DFT results

Within DFT-HSE06, MoNi₂Cu [P4/mmm, no. 123] is found to have a calculated E_g of 0.00 eV. CaYAg2Ge2 [P-3m1] was studied in DFT-HSE06, where its calculated E_g equals 0.00 eV. AlBP₂ [R3m, no. 160] (at 6 gigapascals) was studied in N12-SX, where its calculated E_g equals 1.13 eV. Ti₂Co₂NiAl [P2/m, no. 10] was studied in DFT-r2SCAN, where its calculated E_g equals 0.00 eV. Within TM, Mn₉CoPt₂ [P-3m1, no. 164] (remark: not the ground state) is found to have a calculated E_g of 0.00 eV. As measured, GaP0.40Sb0.60 (alloy, zinc blende, F-43m) has a band gap of 1.04 eV (film, 300 K, spectroscopic ellipsometry). Ga5P2Sb3 [I-4m2] was studied in HISS, where its calculated E_g equals 1.11 eV. ordered Ga₀.₂Al₀.₈P [I-4m2, no. 119] was studied in DFT-r2SCAN, where its calculated E_g equals 1.90 eV. In the lab, unstrained ZnS (β, F-43m) shows a band gap of 3.6 eV (0 K). Within WC, zinc-blende ZnS [F-43m] (-3% biaxial strain in the (111) plane) is found to have a calculated E_g of 2.00 eV. Within DD-r²SCANH, BaRaSe₂ [P4/mmm, no. 123] (SL with (m, n) = (1, 1)) is found to have a calculated E_g of 3.65 eV. YScO4 [Cm] was studied in r²SCANh, where its calculated E_g equals 5.09 eV. Ta5NbSi2 [P-4m2] was studied in AM05, where its calculated E_g equals 0.00 eV. Hf₂Nb₂N₃ [Imm2, no. 44] (fixed Hf₂W₂N₃ cell) was studied in r²SCAN+SOC, where its calculated E_g equals 0.00 eV. Within DFT (LDA), AlHBr [Immm, no. 71] is found to have a calculated E_g of 0.38 eV. Experiment gives Ti2Co (Fd-3m) at ambient pressure a band gap of 0 eV (a metal, no gap). Within r²SCAN+SOC, Ti₂Co [I4/mmm, no. 139] (at 4 gigapascals) is found to have a calculated E_g of 0.00 eV. Within DFT-r2SCAN, NbMoPd [P4/nmm, no. 129] ((001) biaxial strain, ε = -1%) is found to have a calculated E_g of 0.00 eV. Within mBEEF, ordered GdNiGe₀.₅Si₀.₅ [P-6m2, no. 187] is found to have a calculated E_g of 0.00 eV.